Relaxed structures from a DFT study of N on O's site in Nb2O5 (C2/c)

They can include metastable forms and reference structures, such as a clean host or a free molecule. Learned potentials proposed many of the starting structures, and made any amorphous part.

A periodic cell (NNb20O49, charge +3), relaxed in HSE06:
70
Lattice="6.3972 -7.3394 0.0298 -7.8231 -2.4465 5.3619 -4.9713 -7.3394 -5.4214" pbc="T T T"
Nb -0.754 -13.477 -4.102
Nb -3.648 -11.101 -4.098
O -5.353 -6.809 -4.133
Nb -3.593 -6.177 -4.059
O -1.68 -10.065 -3.458
O -1.745 -15.019 -3.389
O -4.214 -9.574 -2.85
O 2.117 -12.034 -2.748
O -0.729 -12.479 -2.62
O -7.159 -10.047 -2.637
O -0.742 -7.572 -2.599
O -3.175 -11.877 -2.056
O 3.166 -9.467 -2.068
O -3.236 -7.048 -2.045
Nb -1.408 -10.737 -1.753
O 0.346 -10.212 -1.481
Nb -7.807 -8.46 -1.48
Nb 2.175 -10.907 -1.375
Nb -4.249 -8.56 -1.388
O -6.021 -7.861 -1.443
Nb -4.169 -13.39 -1.348
O -5.98 -12.744 -1.328
Nb -1.489 -6.124 -1.324
O 0.303 -5.486 -1.305
Nb 2.066 -6.228 -1.243
O -2.34 -14.251 -0.682
O -8.816 -11.868 -0.72
O -2.395 -9.513 -0.683
O 3.928 -7.035 -0.657
O -2.65 -4.657 -0.649
O -4.916 -10.019 -0.156
O -4.869 -14.873 -0.073
O 1.413 -7.673 -0.089
O 1.443 -2.721 -0.106
O -0.484 -12.105 -0.027
N -5.693 -4.92 0.005
O -7.849 -14.406 0.077
O -7.809 -9.426 0.07
O -1.474 -7.126 0.14
O -1.527 -2.257 0.06
O -3.742 -12.482 0.626
O -10.334 -10.091 0.63
O -3.994 -7.636 0.644
O 2.416 -5.253 0.695
O -4.045 -2.852 0.663
Nb -8.454 -10.863 1.195
O -6.706 -11.641 1.268
Nb -4.915 -11.014 1.32
O -0.433 -4.395 1.293
Nb -2.242 -3.728 1.327
O -0.37 -9.274 1.417
Nb -2.143 -8.592 1.367
Nb 1.408 -8.645 1.445
O -6.746 -6.876 1.386
Nb -8.607 -6.262 1.361
Nb -4.981 -6.385 1.667
O -3.162 -10.095 2.019
O -3.226 -5.254 2.023
O -9.575 -7.665 2.057
O -5.658 -9.542 2.561
O 0.761 -7.08 2.621
O -5.671 -4.645 2.593
O -8.527 -5.123 2.724
O -2.197 -7.566 2.819
O -4.735 -7.035 3.433
O -4.651 -2.1 3.37
Nb -2.831 -10.972 4.03
O -1.064 -10.332 4.093
Nb -2.777 -6.028 4.062
Nb -5.658 -3.643 4.062

A periodic cell (NNb20O49, charge +2, net moment 1 μB), relaxed in HSE06 with forces of up to 0.49 eV/Å left:
70
Lattice="6.3972 -7.3394 0.0298 -7.8231 -2.4465 5.3619 -4.9713 -7.3394 -5.4214" pbc="T T T"
Nb -0.752 -13.503 -4.108
Nb -3.599 -11.089 -4.066
O -5.337 -6.813 -4.134
Nb -3.581 -6.17 -4.042
O -1.741 -15.023 -3.389
O -1.676 -10.109 -3.384
O 2.126 -12.032 -2.753
O -4.214 -9.573 -2.826
O -0.715 -12.484 -2.658
O -7.149 -10.052 -2.629
O -0.738 -7.577 -2.594
O 3.149 -9.486 -2.05
O -3.176 -11.902 -2.026
O -3.233 -7.041 -2.047
Nb -1.396 -10.83 -1.608
O 0.348 -10.202 -1.474
O -6.009 -12.764 -1.351
Nb -7.837 -8.501 -1.434
Nb -4.264 -8.545 -1.372
O -6.033 -7.887 -1.432
Nb -4.207 -13.405 -1.34
Nb 2.147 -10.938 -1.344
Nb -1.471 -6.113 -1.342
Nb 2.107 -6.139 -1.303
O 0.314 -5.47 -1.317
O -2.37 -14.288 -0.675
O -8.83 -11.881 -0.706
O -2.405 -9.525 -0.669
O 3.929 -7.031 -0.683
O -2.637 -4.661 -0.647
O -4.882 -14.88 -0.075
O -4.924 -10.018 -0.136
O 1.431 -7.626 -0.093
O 1.456 -2.706 -0.072
O -7.857 -14.421 0.049
O -0.598 -12.073 -0.04
N -5.701 -4.958 -0.008
O -7.827 -9.479 0.08
O -1.46 -7.121 0.12
O -1.505 -2.253 0.057
O -3.762 -12.48 0.622
O -3.974 -7.618 0.629
O -10.333 -10.099 0.655
O 2.431 -5.243 0.687
O -4.003 -2.813 0.659
O -6.715 -11.657 1.278
Nb -8.488 -10.952 1.251
Nb -4.924 -11.028 1.333
Nb -8.568 -6.237 1.331
O -0.401 -4.375 1.313
Nb -2.205 -3.704 1.319
O -0.363 -9.247 1.405
Nb -2.135 -8.597 1.352
Nb 1.43 -8.609 1.4
O -6.746 -6.882 1.396
Nb -4.978 -6.263 1.513
O -3.165 -10.098 2.018
O -9.549 -7.647 2.036
O -3.224 -5.228 1.996
O -5.663 -9.545 2.56
O 0.76 -7.08 2.619
O -5.68 -4.645 2.629
O -8.53 -5.11 2.716
O -2.19 -7.566 2.8
O -4.728 -7.006 3.371
O -4.65 -2.103 3.38
Nb -2.841 -10.977 4.01
Nb -2.828 -6.045 4.038
O -1.076 -10.328 4.091
Nb -5.662 -3.626 4.074

A periodic cell (NNb20O49, charge +1), relaxed in HSE06 with forces of up to 0.44 eV/Å left:
70
Lattice="6.3972 -7.3394 0.0298 -7.8231 -2.4465 5.3619 -4.9713 -7.3394 -5.4214" pbc="T T T"
Nb -0.759 -13.515 -4.111
O -5.335 -6.817 -4.129
Nb -3.572 -11.073 -4.042
Nb -3.582 -6.173 -4.028
O -1.743 -15.02 -3.388
O -1.673 -10.124 -3.366
O 2.136 -12.03 -2.758
O -4.2 -9.571 -2.804
O -0.71 -12.488 -2.672
O -7.147 -10.048 -2.626
O -0.731 -7.585 -2.585
O -3.229 -7.034 -2.052
O -3.171 -11.913 -2.013
O 3.141 -9.494 -2.041
Nb -1.396 -10.899 -1.523
O 0.364 -10.225 -1.474
O -6.029 -12.779 -1.363
Nb -7.852 -8.517 -1.413
O -6.042 -7.907 -1.426
Nb -4.235 -13.408 -1.328
Nb 2.142 -10.947 -1.332
Nb -4.265 -8.527 -1.348
Nb -1.45 -6.11 -1.348
Nb 2.137 -6.084 -1.341
O 0.322 -5.452 -1.324
O -2.38 -14.296 -0.658
O -8.836 -11.885 -0.698
O -2.41 -9.541 -0.668
O 3.934 -7.031 -0.693
O -2.632 -4.668 -0.638
O -4.887 -14.887 -0.073
O -0.642 -12.045 -0.064
O -4.934 -10.026 -0.132
O 1.442 -7.6 -0.094
O 1.459 -2.697 -0.056
O -7.858 -14.428 0.042
N -5.703 -5.046 -0.02
O -7.841 -9.497 0.084
O -1.431 -7.113 0.112
O -1.495 -2.25 0.054
O -3.782 -12.48 0.623
O -3.924 -7.631 0.591
O -10.334 -10.104 0.669
O 2.437 -5.235 0.687
O -3.991 -2.795 0.657
O -6.724 -11.667 1.281
Nb -8.509 -11.002 1.283
Nb -4.933 -11.033 1.336
Nb -2.169 -8.582 1.336
Nb -8.547 -6.251 1.331
O -0.384 -4.361 1.33
Nb -2.184 -3.691 1.318
O -0.374 -9.225 1.381
Nb 1.418 -8.594 1.379
O -6.765 -6.851 1.427
Nb -4.973 -6.123 1.36
O -3.171 -10.1 2.02
O -9.544 -7.657 2.037
O -3.213 -5.21 1.989
O -5.664 -9.546 2.554
O 0.758 -7.08 2.628
O -5.681 -4.637 2.639
O -8.541 -5.098 2.714
O -2.182 -7.565 2.792
O -4.701 -7.01 3.362
O -4.653 -2.103 3.384
Nb -2.839 -10.981 3.995
Nb -2.871 -6.064 4.023
O -1.077 -10.322 4.094
Nb -5.664 -3.622 4.077

A periodic cell (NNb20O49, net moment 1 μB), relaxed in HSE06 with forces of up to 0.30 eV/Å left:
70
Lattice="6.3972 -7.3394 0.0298 -7.8231 -2.4465 5.3619 -4.9713 -7.3394 -5.4214" pbc="T T T"
Nb -0.727 -13.491 -4.06
Nb -3.535 -11.044 -4.057
O -5.324 -6.789 -4.078
Nb -3.528 -6.152 -4.062
O -1.73 -15.009 -3.39
O -1.73 -10.118 -3.399
O 2.181 -11.948 -2.866
O -4.222 -9.532 -2.828
O -0.738 -12.492 -2.585
O -7.145 -10.052 -2.624
O -0.747 -7.6 -2.588
O -3.231 -11.902 -2.025
O 3.198 -9.418 -2.011
O -3.24 -7.01 -2.04
Nb -4.229 -13.432 -1.36
O -6.026 -12.792 -1.357
Nb -1.457 -10.985 -1.366
Nb 2.158 -10.956 -1.382
Nb -7.835 -8.537 -1.398
Nb -4.232 -8.525 -1.359
O -6.038 -7.912 -1.386
Nb -1.437 -6.097 -1.374
O 0.359 -10.357 -1.343
Nb 2.16 -6.092 -1.313
O 0.356 -5.45 -1.348
O -2.44 -14.349 -0.702
O -8.827 -11.903 -0.72
O -2.436 -9.456 -0.7
O 3.958 -7.011 -0.655
O -2.491 -4.59 -0.701
O -4.926 -14.956 -0.157
N -4.877 -5.165 -0.176
O -4.93 -10.04 -0.139
O 1.458 -7.606 -0.115
O 1.466 -2.717 -0.113
O -7.848 -14.418 0.096
O -1.442 -11.97 0.114
O -7.851 -9.526 0.081
O -1.447 -7.085 0.104
O -1.442 -2.196 0.104
O -10.344 -10.125 0.634
O -3.942 -12.559 0.668
O -3.929 -7.674 0.677
O 2.441 -5.231 0.71
O -3.932 -2.756 0.658
O -6.744 -11.666 1.331
Nb -8.554 -11.052 1.296
Nb -4.942 -11.031 1.339
O -0.342 -9.236 1.349
Nb -2.139 -8.601 1.337
O -6.763 -6.785 1.302
Nb -8.569 -6.15 1.302
O -0.365 -4.331 1.339
Nb -2.177 -3.721 1.328
Nb 1.457 -8.599 1.366
Nb -4.963 -6.209 1.395
O -3.144 -10.11 1.99
O -9.551 -7.675 1.967
O -3.142 -5.238 2.025
O -5.643 -9.515 2.558
O 0.747 -7.076 2.58
O -5.65 -4.652 2.561
O -2.153 -7.6 2.812
O -8.555 -5.158 2.776
O -4.65 -7.025 3.407
O -4.66 -2.12 3.36
Nb -2.867 -10.981 4.032
O -1.054 -10.348 4.036
Nb -2.852 -6.085 4.036
Nb -5.663 -3.638 4.03

A periodic cell (NNb20O49, charge -1), relaxed in HSE06 with forces of up to 0.32 eV/Å left:
70
Lattice="6.3972 -7.3394 0.0298 -7.8231 -2.4465 5.3619 -4.9713 -7.3394 -5.4214" pbc="T T T"
Nb -0.73 -13.495 -4.065
O -5.324 -6.781 -4.071
Nb -3.525 -6.139 -4.053
Nb -3.534 -11.037 -4.045
O -1.729 -15.006 -3.388
O -1.733 -10.117 -3.398
O 2.18 -11.962 -2.85
O -4.215 -9.533 -2.814
O -0.741 -12.488 -2.593
O -7.149 -10.048 -2.625
O -0.733 -7.595 -2.598
O -3.24 -11.903 -2.029
O 3.196 -9.433 -2.003
O -3.228 -7.011 -2.032
Nb -4.24 -13.419 -1.355
O -6.037 -12.8 -1.371
Nb -1.444 -10.973 -1.372
O 0.335 -10.292 -1.386
Nb -7.843 -8.536 -1.403
O -6.043 -7.915 -1.39
Nb -1.436 -6.07 -1.37
Nb 2.099 -11.035 -1.315
Nb -4.235 -8.517 -1.337
Nb 2.17 -6.076 -1.325
O 0.367 -5.449 -1.346
O -2.444 -14.348 -0.707
O -8.835 -11.9 -0.725
O -2.433 -9.455 -0.711
O 3.961 -7.008 -0.652
O -2.39 -4.539 -0.71
O -4.93 -14.961 -0.159
N -4.924 -5.148 -0.19
O -4.926 -10.054 -0.128
O 1.462 -7.593 -0.106
O 1.459 -2.709 -0.103
O -7.842 -14.409 0.099
O -1.463 -11.962 0.106
O -7.858 -9.525 0.076
O -1.445 -7.067 0.105
O -1.435 -2.174 0.131
O -10.347 -10.123 0.641
O -3.918 -7.708 0.645
O -3.958 -12.572 0.66
O 2.444 -5.224 0.717
O -3.937 -2.751 0.664
O -6.751 -11.668 1.31
Nb -8.556 -11.045 1.297
O -0.356 -9.222 1.331
Nb -2.174 -8.588 1.326
O -6.78 -6.798 1.301
Nb -8.532 -6.161 1.293
Nb -4.944 -6.113 1.282
Nb -2.17 -3.712 1.32
Nb -4.946 -11.054 1.354
Nb 1.436 -8.595 1.365
O -0.359 -4.33 1.355
O -3.145 -10.114 1.987
O -9.551 -7.68 1.961
O -3.135 -5.225 2.01
O -5.64 -9.522 2.559
O 0.747 -7.076 2.587
O -5.651 -4.634 2.568
O -2.162 -7.598 2.807
O -8.546 -5.157 2.771
O -4.644 -7.024 3.426
O -4.669 -2.11 3.362
Nb -2.9 -11.01 4.021
O -1.074 -10.356 4.029
Nb -2.88 -6.087 4.033
Nb -5.685 -3.632 4.03

A periodic cell (NNb20O49, charge +3, net moment 2 μB), relaxed in HSE06 with forces of up to 0.57 eV/Å left:
70
Lattice="6.3972 -7.3394 0.0298 -7.8231 -2.4465 5.3619 -4.9713 -7.3394 -5.4214" pbc="T T T"
Nb -0.747 -13.485 -4.103
Nb -3.627 -11.1 -4.087
O -5.338 -6.804 -4.133
Nb -3.584 -6.158 -4.055
O -1.74 -15.024 -3.391
O -1.672 -10.079 -3.418
O 2.144 -12.008 -2.758
O -4.208 -9.564 -2.849
O -0.712 -12.475 -2.641
O -7.153 -10.049 -2.646
O -0.73 -7.573 -2.594
O 3.176 -9.462 -2.09
O -3.227 -7.029 -2.053
O -3.164 -11.884 -2.049
Nb -1.401 -10.762 -1.703
Nb -7.799 -8.47 -1.474
Nb -4.16 -13.406 -1.352
Nb 2.23 -10.866 -1.389
O 0.372 -10.257 -1.439
Nb -4.239 -8.538 -1.395
O -6.02 -7.865 -1.446
O -5.967 -12.738 -1.332
Nb -1.471 -6.117 -1.339
O 0.319 -5.484 -1.3
Nb 2.069 -6.252 -1.237
O -2.364 -14.287 -0.685
O -8.811 -11.876 -0.714
O -2.399 -9.493 -0.691
O 3.937 -7.037 -0.668
O -2.637 -4.645 -0.659
O -4.919 -10.005 -0.17
O -4.876 -14.873 -0.085
O 1.419 -7.689 -0.096
O 1.456 -2.717 -0.09
O -0.777 -12.078 0.027
N -5.958 -5.013 0.011
O -1.524 -2.252 0.047
O -7.84 -14.41 0.063
O -7.804 -9.449 0.065
O -1.467 -7.112 0.13
O -3.756 -12.479 0.622
O -10.323 -10.088 0.637
O -4.038 -2.862 0.645
O -3.992 -7.62 0.652
O 2.426 -5.254 0.687
Nb -8.456 -10.878 1.207
O -6.701 -11.643 1.272
Nb -4.914 -11.005 1.295
Nb -8.598 -6.235 1.348
O -0.418 -4.387 1.298
Nb -2.225 -3.724 1.316
O -0.37 -9.258 1.413
Nb 1.41 -8.66 1.444
Nb -2.149 -8.581 1.355
O -6.753 -6.897 1.429
Nb -4.987 -6.369 1.688
O -3.157 -10.091 2.017
O -9.554 -7.649 2.042
O -3.23 -5.244 2.018
O -5.655 -9.552 2.563
O 0.766 -7.083 2.609
O -5.675 -4.655 2.619
O -8.53 -5.115 2.733
O -2.184 -7.557 2.811
O -4.715 -7.052 3.4
O -4.646 -2.111 3.359
Nb -2.798 -10.958 4.023
O -1.046 -10.316 4.104
Nb -2.757 -6.026 4.059
Nb -5.637 -3.641 4.08

A periodic cell (NNb20O49, charge +7), relaxed in DD-RSH-CAM with forces of up to 0.18 eV/Å left:
70
Lattice="6.3972 -7.3394 0.0298 -7.8231 -2.4465 5.3619 -4.9713 -7.3394 -5.4214" pbc="T T T"
Nb -3.397 -6.343 -4.063
Nb -3.716 -11.066 -3.964
Nb -0.638 -13.591 -3.946
O -5.237 -6.786 -3.912
O -1.737 -10.164 -3.425
O -1.79 -15.023 -3.307
O -4.254 -9.58 -2.844
O 2.336 -11.871 -2.661
O -7.288 -10.059 -2.694
O -0.774 -12.522 -2.544
O -0.45 -7.923 -2.357
O -3.133 -7.099 -2.096
O -3.311 -11.932 -2.048
O 3.013 -10.001 -1.951
N -3.382 -3.953 -1.916
Nb -1.23 -6.442 -1.619
O 0.46 -5.497 -1.479
Nb -1.629 -11.116 -1.37
Nb -4.246 -8.535 -1.37
O -6.035 -7.952 -1.375
O 0.103 -10.299 -1.341
Nb 1.324 -9.002 -1.272
Nb -7.795 -8.585 -1.285
Nb -4.225 -13.519 -1.219
O -5.998 -12.82 -1.199
O -2.678 -4.468 -1.075
Nb 2.172 -6.04 -1.025
O -8.774 -12.022 -0.679
O -2.433 -14.414 -0.611
O -2.539 -9.477 -0.626
O 3.992 -7.023 -0.555
O -4.888 -15.002 -0.056
O -5.001 -10.053 -0.144
O 1.182 -7.574 -0.066
O 1.438 -2.809 -0.095
O -1.57 -2.178 -0.005
O -1.514 -12.009 0.141
O -7.815 -9.649 0.126
O -1.535 -7.021 0.066
O -7.802 -14.515 0.171
O 2.132 -9.769 0.446
O -4.05 -7.635 0.581
O -3.926 -12.572 0.706
O -10.252 -10.244 0.67
O 2.398 -5.301 0.693
Nb -8.463 -11.326 1.186
Nb -2.127 -8.515 1.204
O -6.665 -6.653 1.23
Nb -2.238 -3.548 1.198
Nb -4.831 -11.009 1.281
Nb -8.484 -6.148 1.335
O -0.503 -4.313 1.285
O -0.424 -9.149 1.435
O -3.41 -5.063 1.515
O -6.695 -11.762 1.558
Nb -4.871 -6.308 1.618
Nb 1.407 -8.619 1.789
O -9.478 -7.795 2.02
O -3.219 -10.104 2.068
O 0.666 -7.011 2.624
O -5.674 -4.655 2.599
O -2.279 -7.487 2.722
O -8.628 -5.107 2.775
O -5.597 -10.056 3.019
O -4.693 -7.065 3.33
O -4.715 -2.158 3.411
Nb -2.69 -10.839 3.997
Nb -2.696 -6.246 4.134
Nb -5.656 -3.85 4.144
O -7.383 -2.95 4.16

A periodic cell (NNb20O49, charge +6, net moment 1 μB), relaxed in DD-RSH-CAM with forces of up to 0.47 eV/Å left:
70
Lattice="6.3972 -7.3394 0.0298 -7.8231 -2.4465 5.3619 -4.9713 -7.3394 -5.4214" pbc="T T T"
Nb -0.663 -13.533 -4.051
O -5.29 -6.767 -4.081
Nb -3.529 -6.037 -4.091
Nb -3.408 -10.966 -4.023
O -1.745 -14.993 -3.366
O -1.708 -10.09 -3.429
O -4.219 -9.537 -2.88
O 2.142 -11.928 -2.837
O -7.062 -9.921 -2.712
O -0.756 -7.548 -2.684
O -0.752 -12.462 -2.641
O -3.244 -11.902 -2.065
O 3.122 -9.362 -2.118
O -3.227 -7.006 -2.111
O -6.094 -12.806 -1.421
Nb -1.356 -11.007 -1.388
Nb 2.296 -10.887 -1.441
Nb -7.763 -8.456 -1.426
Nb -4.164 -8.498 -1.437
O -5.99 -7.859 -1.354
Nb -1.466 -6.075 -1.445
Nb -4.281 -13.308 -1.349
O 0.341 -5.549 -1.285
O 0.452 -10.517 -1.234
Nb 2.011 -6.337 -0.919
O -2.497 -14.337 -0.752
O -8.881 -11.95 -0.793
O -2.482 -9.492 -0.714
O 3.982 -7.024 -0.67
O -2.563 -4.577 -0.706
O -4.959 -14.882 -0.175
O 1.472 -2.742 -0.177
O 1.54 -7.896 -0.082
O -7.895 -14.453 0.014
O -7.853 -9.551 0.009
O -1.439 -7.114 0.006
O -1.602 -2.157 -0.022
O -1.463 -12.006 0.066
O -5.067 -9.674 0.167
O -4.001 -12.484 0.539
O -10.353 -10.097 0.502
O -3.869 -7.582 0.537
O 2.429 -5.284 0.658
O -4.173 -3.218 0.855
Nb -8.466 -11 1.237
Nb -2.085 -8.542 1.195
O -6.887 -6.963 1.219
Nb -8.573 -6.118 1.213
Nb -1.863 -3.504 1.222
O -6.716 -11.681 1.316
Nb -4.955 -11.064 1.338
O -0.237 -4.328 1.338
O -0.373 -9.266 1.388
Nb -5.358 -7.893 1.582
N -4.419 -4.362 1.555
Nb 1.3 -8.505 1.719
O -9.612 -7.619 1.949
O -3.309 -4.9 1.943
O -3.195 -10.026 2.034
O -5.42 -4.396 2.302
O 0.631 -7.019 2.514
O -5.762 -9.467 2.579
O -2.236 -7.49 2.649
O -8.622 -5.099 2.668
O -4.789 -7.228 3.222
O -4.653 -2.106 3.331
Nb -2.792 -10.844 3.861
Nb -2.894 -6.181 3.975
O -7.403 -3.049 3.963
Nb -5.616 -3.633 4.261

A periodic cell (NNb20O49, charge +5), relaxed in DD-RSH-CAM with forces of up to 0.42 eV/Å left:
70
Lattice="6.3972 -7.3394 0.0298 -7.8231 -2.4465 5.3619 -4.9713 -7.3394 -5.4214" pbc="T T T"
Nb -0.686 -13.505 -4.112
Nb -3.537 -10.963 -4.065
O -5.326 -6.764 -4.058
Nb -3.591 -5.943 -3.995
O -1.726 -14.964 -3.411
O -1.738 -10.071 -3.396
O -4.261 -9.532 -2.885
O -0.75 -12.449 -2.664
O 2.133 -11.927 -2.749
O -7.073 -9.886 -2.694
O -0.766 -7.546 -2.624
O -3.234 -11.922 -2.084
O 3.133 -9.359 -2.077
O -3.231 -7.008 -2.087
Nb -4.164 -13.45 -1.439
O -6.02 -12.766 -1.359
Nb -1.388 -11.057 -1.41
Nb -7.748 -8.505 -1.408
Nb -4.072 -8.541 -1.421
Nb -1.472 -6.063 -1.399
Nb 2.26 -10.81 -1.316
O 0.321 -5.464 -1.324
O 0.415 -10.491 -1.221
O -5.944 -7.911 -1.066
Nb 2.075 -6.066 -1.106
O -2.482 -14.375 -0.769
O -8.862 -11.882 -0.697
O -2.472 -9.491 -0.727
O 3.982 -6.997 -0.692
O -2.58 -4.567 -0.649
O 1.452 -7.71 -0.189
O 1.467 -2.716 -0.158
O -4.959 -14.892 -0.142
O -7.903 -14.421 -0.028
O -1.458 -7.093 0.043
O -1.425 -2.112 0.003
O -1.486 -12.022 0.066
O -5.027 -9.822 0.124
O -7.831 -9.517 0.062
O -3.976 -12.54 0.608
O -10.348 -10.068 0.589
O -3.856 -7.676 0.557
O 2.413 -5.231 0.602
O -3.944 -2.762 0.603
O -6.959 -6.96 1.241
Nb -2.001 -3.425 1.168
O -6.749 -11.748 1.325
Nb -8.512 -11.048 1.322
O -0.336 -9.21 1.341
Nb -2.082 -8.539 1.275
Nb -5.52 -8.099 1.257
Nb -8.611 -6.093 1.276
O -0.35 -4.3 1.298
Nb -4.983 -11.169 1.374
Nb 1.449 -8.576 1.369
N -4.565 -4.925 1.603
O -3.158 -10.038 2.035
O -9.622 -7.608 2.002
O -3.363 -4.955 2.096
O -5.423 -4.652 2.368
O -5.826 -9.533 2.474
O 0.724 -7.083 2.512
O -2.232 -7.459 2.704
O -8.595 -5.078 2.727
O -4.929 -7.341 3.006
O -4.634 -2.164 3.317
Nb -2.732 -10.795 3.878
O -0.958 -10.323 3.977
Nb -2.75 -6.045 3.99
Nb -5.526 -3.476 4.314

A periodic cell (NNb20O49, charge +4, net moment 1 μB), relaxed in DD-RSH-CAM with forces of up to 0.41 eV/Å left:
70
Lattice="6.3972 -7.3394 0.0298 -7.8231 -2.4465 5.3619 -4.9713 -7.3394 -5.4214" pbc="T T T"
Nb -0.682 -13.526 -4.057
Nb -3.515 -11.011 -4.062
O -5.303 -6.78 -4.072
Nb -3.563 -6.008 -4.04
O -1.749 -15.016 -3.422
O -1.702 -10.101 -3.419
O -4.215 -9.517 -2.963
O 2.172 -11.928 -2.788
O -7.107 -9.948 -2.713
O -0.759 -12.507 -2.616
O -0.774 -7.543 -2.629
O -3.248 -11.907 -2.103
O 3.129 -9.307 -2.086
O -3.232 -7.004 -2.086
Nb -4.239 -13.431 -1.459
Nb -4.202 -8.543 -1.482
O -6.072 -12.847 -1.434
Nb -1.414 -11.001 -1.416
Nb 2.267 -10.787 -1.394
Nb -7.793 -8.481 -1.399
O -5.993 -7.899 -1.39
Nb -1.493 -6.075 -1.418
O 0.412 -10.489 -1.275
O 0.333 -5.508 -1.319
Nb 2.025 -6.256 -1.006
O -2.498 -14.343 -0.764
O -8.822 -11.915 -0.695
O -2.427 -9.457 -0.746
O 3.971 -7.026 -0.69
O -2.592 -4.582 -0.695
O -4.95 -14.9 -0.16
O -4.934 -10.025 -0.225
O 1.497 -2.731 -0.162
O 1.438 -7.766 -0.148
O -7.855 -9.525 0.029
O -1.485 -2.161 -0.003
O -7.848 -14.447 0.096
O -1.509 -11.972 0.065
O -1.487 -7.081 0.056
O -10.344 -10.087 0.544
O -3.945 -7.75 0.515
O -3.998 -12.524 0.596
O -3.985 -2.824 0.601
O 2.417 -5.287 0.659
Nb -4.896 -10.977 1.246
Nb -2.068 -8.578 1.227
O -6.924 -6.868 1.158
Nb -8.673 -6.074 1.228
Nb -2.064 -3.541 1.225
Nb -8.49 -11.024 1.297
O -0.344 -4.3 1.286
O -6.698 -11.558 1.392
O -0.326 -9.25 1.379
Nb 1.467 -8.702 1.502
Nb -5.267 -7.35 1.712
N -4.609 -5.22 1.774
O -3.155 -10.079 1.961
O -9.599 -7.62 1.968
O -3.337 -5.01 2.072
O -5.591 -9.137 2.423
O 0.724 -7.097 2.507
O -5.43 -4.534 2.466
O -2.318 -7.54 2.666
O -8.62 -5.112 2.714
O -4.633 -2.108 3.328
O -4.77 -7.029 3.508
Nb -2.794 -10.885 3.923
O -7.382 -3.037 3.955
Nb -2.857 -6.126 4.064
Nb -5.596 -3.576 4.249

A periodic cell (NNb20O49, charge +3), relaxed in DD-RSH-CAM:
70
Lattice="6.3972 -7.3394 0.0298 -7.8231 -2.4465 5.3619 -4.9713 -7.3394 -5.4214" pbc="T T T"
O 1.044 -14.109 -4.105
Nb -0.76 -13.471 -4.114
Nb -3.648 -11.099 -4.089
Nb -3.59 -6.17 -4.053
O -1.743 -15.008 -3.379
O -1.672 -10.054 -3.444
O -4.197 -9.585 -2.829
O 2.135 -12.035 -2.736
O -7.182 -10.041 -2.662
O -0.738 -12.467 -2.649
O -0.757 -7.562 -2.62
O -3.171 -11.886 -2.057
O 3.165 -9.473 -2.078
O -3.242 -7.058 -2.049
Nb -1.403 -10.74 -1.758
O 0.352 -10.236 -1.497
Nb -7.813 -8.467 -1.488
Nb 2.18 -10.905 -1.379
Nb -4.244 -8.569 -1.38
O -6.022 -7.908 -1.447
Nb -4.157 -13.396 -1.335
O -5.977 -12.781 -1.324
Nb -1.502 -6.134 -1.335
O 0.296 -5.532 -1.299
Nb 2.066 -6.238 -1.233
O -2.338 -14.261 -0.672
O -8.812 -11.876 -0.714
O -2.384 -9.523 -0.685
O 3.931 -7.047 -0.65
O -2.648 -4.66 -0.648
O -4.853 -14.867 -0.053
O -4.889 -10.012 -0.136
O 1.431 -7.668 -0.068
O 1.462 -2.715 -0.079
O -7.867 -14.414 0.05
O -0.474 -12.108 -0.045
O -7.828 -9.434 0.048
N -5.695 -4.918 0.003
O -1.545 -2.263 0.04
O -1.502 -7.133 0.12
O -3.742 -12.48 0.625
O -10.337 -10.08 0.625
O -4.006 -7.623 0.647
O 2.411 -5.247 0.689
O -4.049 -2.844 0.654
Nb -8.456 -10.857 1.188
O -6.699 -11.594 1.265
Nb -4.902 -11.004 1.33
O -0.435 -4.358 1.291
Nb -2.253 -3.723 1.314
O -0.37 -9.227 1.423
Nb -2.148 -8.581 1.36
O -6.755 -6.847 1.4
Nb -8.613 -6.263 1.365
Nb 1.414 -8.639 1.456
Nb -4.987 -6.381 1.677
O -3.156 -10.084 2.024
O -3.23 -5.245 2.026
O -9.573 -7.658 2.067
O -5.643 -9.551 2.582
O 0.783 -7.086 2.646
O -5.661 -4.654 2.617
O -8.544 -5.121 2.713
O -2.213 -7.554 2.798
O -4.745 -7.048 3.42
O -4.654 -2.113 3.361
Nb -2.833 -10.979 4.025
Nb -2.776 -6.031 4.054
Nb -5.652 -3.652 4.075
O -7.46 -3.033 4.068
